HSE06 gives a (110)-oriented surface of Ca2Ru3O8 in C2/m (slab thickness = 9.9 Å) (remark: doubtful) an electron affinity of 3.89 eV. r2SCAN predicts that VRu3Te6 in R-3 has a volume of 22.5 Å³ per atom. r2SCAN gives the (010) surface of RaS2 in C2/c (7.2 Å film) an electron affinity of 1.61 eV. SevenNet-0 (machine-learned potential) predicts that a (010)-oriented surface of Rb2PdO2 in Immm (slab thickness = 9.2 Å) has a surface energy of 0.63 J/m². HSE06 gives a (101)-oriented surface of TiBi2 in I4/mcm (slab thickness = 4.5 Å) a calculated band gap of 0.00 eV. SG4 gives neutral Ar in an interstitial position in Sr2CaCu2 in P4/mbm (30 atoms per supercell) a density of states within about 0.4 eV of the Fermi level of 0.688 states/eV per atom. HISS gives a 2D sheet of Sn3Ge2S5Se5 in Cm (1L) (remark: doubtful) an electron affinity of 5.29 eV. PET-OMAD-S (machine-learned potential) gives Ti4Ag4Cu4Al3Ga in P-43m a volume of 14.7 Å³ per atom. r2SCAN gives a neutral vacant Sn site (10-fold site) in ZrTi6Sn4 in R-3m (33 atoms per supercell) a mean outward shift of the defect site's first shell of neighbours of -0.079 Å and a largest shift of a host atom of 0.385 Å. r2SCAN predicts that Ta substituting for Ti (site 1 of 3) in Ti5C3Si2 in R-3m (1 in 20) has a density of states within about 0.4 eV of the Fermi level of 0.338 states/eV per atom. HSE06 gives a 2D sheet of ScTl5S4 in C2/m (2-layer) an electron affinity of 3.62 eV. HSE06 gives Sb replacing Ge (site 2 of 3) in SnGe3Si10 in R3m (site fraction 1/9) a density of states within about 0.4 eV of the Fermi level of 0.142 states/eV per atom. PBEsol predicts that a (100)-oriented surface of FeNi4 in C2/m (slab thickness = 3.6 Å) has a work function of 5.01 eV. Measurements on FeNi4 (Fm-3m) find a work function of 5 eV. vdW-DF-C09 gives P replacing S in In2S2Se in I41md (site fraction 1/16) (remark: doubtful: it includes the strain energy of another functional's geometry) a substitution energy of 2.48 eV. r2SCAN predicts that a (10-10)-oriented surface of ZrNiGe in P63mc (slab thickness = 10.6 Å) has a surface energy of 2.35 J/m². r2SCAN+SOC gives Hf replacing Zr in ZrNbN2 in P63mc (25% Hf doping) a density of states within about 0.4 eV of the Fermi level of 0.355 states/eV per atom. r2SCAN predicts that a (11-20)-oriented surface of Ba2PdSe in R-3m (slab thickness = 4.6 Å) has an ionization energy of 3.41 eV. r2SCAN-L gives ZrV3Co2 in Fmm2 (remark: doubtful: it includes the strain energy of another functional's geometry) an energy of mixing from V2Co and Zr2Co in the I4/mcm structure of 77.42 meV/atom. HSEsol predicts that a 2D sheet of YHSe2 has a calculated widest gap near the Fermi level of 2.622 eV and a calculated gap between filled and empty levels of 2.622 eV. BEEF-vdW predicts that Sc3PtNi2 in P4/mmm (remark: doubtful: it includes the strain energy of another functional's geometry) has a formation energy of -0.74 eV per atom. rMS-RPBEl gives rock-salt NpS a density of states within about 0.4 eV of the Fermi level of 2.808 states/eV per atom, a spin polarisation near the Fermi level of 80.75 % and a largest spin moment on one atom of 3.771 μB. In experiments on it, the ordered moment is 0.9 μB (NaCl type, for Np). PBEsol+DMFT gives a neutral vacant Cr site in KCrSeTe in R3m (28 atoms per supercell) a largest lasting moment of a d shell in the paramagnet of 3.315 μB and a largest instantaneous moment of a d shell of 3.528 μB. PET-OMAD-S (machine-learned potential) gives Na replacing Ca in MgZn2-type CaCd2 (site fraction 1/12) a substitution energy of 0.74 eV. PBEsol+D3 predicts that a (10-10)-oriented surface of wurtzite LiBr (slab thickness = 10.7 Å) has a surface energy of 0.31 J/m². mBEEF gives a (001)-oriented surface of Ag3Al in C2/c (slab thickness = 11.7 Å) a work function of 4.69 eV. PBEsol predicts that a (10-10)-cut slab of La3In2Ge (roughly 9 angstroms thick, using the ordered phase's crystallographic axes) has a density of states within about 0.2 eV of the Fermi level of 1.026 states/eV per atom. HSEsol+SOC predicts that MgCd2S3 in Cmc21 has a calculated band gap of 2.76 eV. r2SCAN gives a (100)-oriented surface of WPt3 in Pmmn (slab thickness = 4.5 Å) a work function of 5.42 eV. r2SCAN+rVV10 gives a (100)-oriented surface of HfRuNiSi2 in I-4m2 (slab thickness = 5.7 Å) a work function of 4.63 eV. r2SCAN predicts that a (100)-oriented surface of BaSnNb2O8 in C2/m (slab thickness = 9.0 Å) has a calculated smallest direct gap of 2.063 eV. rev-vdW-DF2 gives a 2D sheet of NbPdTe2 in P21/c (1L) a work function of 4.52 eV. r2SCAN predicts that cubic CdTe has a volume of 35.3 Å³ per atom. When CdTe (F-43m) is measured, the volume is 34.01 Å³/atom (diffraction).